MgS (space group P63mc) was studied in DFT (PBEsol), where its mean atomic volume equals 22.5 A^3/atom. Experiment gives MgS (Fm-3m) a volume of 17.61 Å³/atom (diffraction). O6 Pb2 Ti1 Zr1 (space group Pmm2, No. 25) was studied in DFT (PBEsol), where its mean atomic volume equals 13.6 A^3/atom. Within DFT (PBEsol), Al3 Bi4 Ga1 (space group P-43m, No. 215) is found to have a mean atomic volume of 32.0 A^3/atom. Within DFT (PBE), In2 Li1 Pt1 (space group Fm-3m, No. 225) is found to have a mean atomic volume of 18.2 A^3/atom. O6 Pb1 Sr1 Ti2 (space group P4/mmm, No. 123) was studied in MACE-MPA-0+D3(BJ) (machine-learned potential), where its mean atomic volume equals 12.2 A^3/atom. As1 B1 In1 N1 (space group P-6m2, No. 187) (0.5 GPa) was studied in PBE+D3(BJ), where its mean atomic volume equals 18.4 A^3/atom. Within SevenNet-l3i5+D3(BJ) (machine-learned potential), O2 Pb1 Sn1 (space group P4mm, No. 99) is found to have a mean atomic volume of 18.5 A^3/atom. Ca3 P2 (space group P-3m1, No. 164) (ε_[11-20] = +1%, uniaxial) was studied in DFT (PBEsol), where its mean atomic volume equals 25.1 A^3/atom. Cs4 F12 Mg3 Mn1 (space group R-3m, No. 166) was studied in PBE+U, where its mean atomic volume equals 16.9 A^3/atom. Within TPSS, O5 S1 Ti1 (space group Pnma, No. 62) is found to have a mean atomic volume of 14.1 A^3/atom. In the lab, it shows a volume of 12.95 Å³/atom (298 K, diffraction). Ir1 Si1 (space group P213, No. 198) was studied in DFT (PBE), where its mean atomic volume equals 13.6 A^3/atom. Measurements on Ir1 Si1 (Pnma) find a volume of 13.99 Å³/atom (diffraction). monoclinic Ga2S3 (space group Cc) was studied in PBE+D3(BJ), where its mean atomic volume equals 21.3 A^3/atom. Experiment gives it a volume of 21.34 Å³/atom (294 K, diffraction). N8 Sn1 Zr5 (space group F-43m, No. 216) was studied in PET-OMat-S (machine-learned potential), where its mean atomic volume equals 13.8 A^3/atom. Within MACE-MPA-0 (machine-learned potential), Ni5S8 (space group C2/m) is found to have a mean atomic volume of 15.9 A^3/atom. Within DFT (PBEsol), B2 CoFe (ε_biax = -2% in the (001) plane) is found to have a mean atomic volume of 10.8 A^3/atom. In the lab, unstrained CoFe (Pm-3m) shows a volume of 11.66 Å³/atom (diffraction). Within DFT (PBEsol), Ge1 Ru4 Si3 (space group R3, No. 146) (ε_biax = +1% in the (0001) plane) is found to have a mean atomic volume of 13.4 A^3/atom. AgAlMo2O8 (space group P-3m1) (at 1.5 GPa) was studied in DFT (PBEsol), where its mean atomic volume equals 13.6 A^3/atom. Within MACE-MPA-0+D3(BJ) (machine-learned potential), K1 O6 Sc1 Sn2 (space group P4/mmm, No. 123) (4 GPa) is found to have a mean atomic volume of 12.6 A^3/atom. S5 Se3 Sn4 (space group Cm, No. 8) was studied in DFT (PBEsol), where its mean atomic volume equals 24.3 A^3/atom. Within AM05, CO2 (space group P6222) (at 12 GPa) is found to have a mean atomic volume of 7.8 A^3/atom. Experiment gives CO2 (Pa-3) at ambient pressure a volume of 14.82 Å³/atom (150 K, diffraction). Ga4 S1 Se2 Te1 (space group P3m1, No. 156) (ordering with P3m1 symmetry, 12% of pairs unlike) was studied in PBEsol+D3(BJ), where its mean atomic volume equals 23.6 A^3/atom. Within DFT (PBE), As2 Ga3 In1 Sb2 (space group Cmm2, No. 35) (ε_biax = -1% in the (001) plane) is found to have a mean atomic volume of 28.0 A^3/atom. Within r2SCAN meta-GGA, delta′-LiAl3 (space group Pm-3m, No. 221) is found to have a mean atomic volume of 16.0 A^3/atom. Within r2SCAN meta-GGA, Al2 P1 Sb1 (space group R3m, No. 160) is found to have a mean atomic volume of 24.8 A^3/atom. Within DFT-LDA, Ge2 S1 Se1 (space group P21/m, No. 11) (ε_biax = +1.2% in the (001) plane) is found to have a mean atomic volume of 20.8 A^3/atom. Cu2 Th1 (space group P6/mmm, No. 191) was studied in r2SCAN meta-GGA, where its mean atomic volume equals 19.2 A^3/atom. In experiments on Cu2 Th1 (P6/mmm), the volume is 19.29 Å³/atom (diffraction). Pt2 Si1 (space group I4/mmm, No. 139) was studied in r2SCAN meta-GGA, where its mean atomic volume equals 15.5 A^3/atom. Experimentally, it has a volume of 15.49 Å³/atom (diffraction). Cd2 Cl1 Sb1 (space group R3m, No. 160) was studied in PBE+D3(BJ), where its mean atomic volume equals 32.8 A^3/atom. B1 ScSb was studied in r2SCAN meta-GGA, where its mean atomic volume equals 25.4 A^3/atom. As measured, ScSb (Fm-3m) has a volume of 25.14 Å³/atom (diffraction). N8 Si3 Sn3 (space group Pm, No. 6) (ε_biax = -1.2% in the (010) plane) was studied in DFT (PBEsol), where its mean atomic volume equals 13.0 A^3/atom. Al1 Na1 Te2 (space group Amm2, No. 38) was studied in PBE+D3(BJ), where its mean atomic volume equals 27.6 A^3/atom. K6 O7 Si2 (space group P21/c, No. 14) (ε_biax = +1.5% in the (100) plane) was studied in r2SCAN meta-GGA, where its mean atomic volume equals 17.3 A^3/atom. Experiment gives unstrained K6 O7 Si2 (P21/c) a volume of 17.05 Å³/atom (diffraction).